{"compound": "Ag₂ZnO₂", "space_group": "P2₁/c", "method": "DFT-r2SCAN", "G-modulus [GPa]": 22, "E-modulus [GPa]": 59}
{"compound": "C40 TaSi₂", "space_group": "P6₄22", "method": "DFT-r2SCAN", "G-modulus [GPa]": 157, "E-modulus [GPa]": 373, "experiment": "shear modulus 151 GPa (295 K, resonant ultrasound spectroscopy), Young's modulus 357 GPa"}
{"compound": "Na₃Li₂CaNbNiAs₄", "space_group": "P1", "method": "r2SCAN+rVV10", "G-modulus [GPa]": 29, "E-modulus [GPa]": 73}
{"compound": "Sc3B4O", "space_group": "P63/mmc", "method": "DFT-r2SCAN", "G-modulus [GPa]": 184, "E-modulus [GPa]": 419}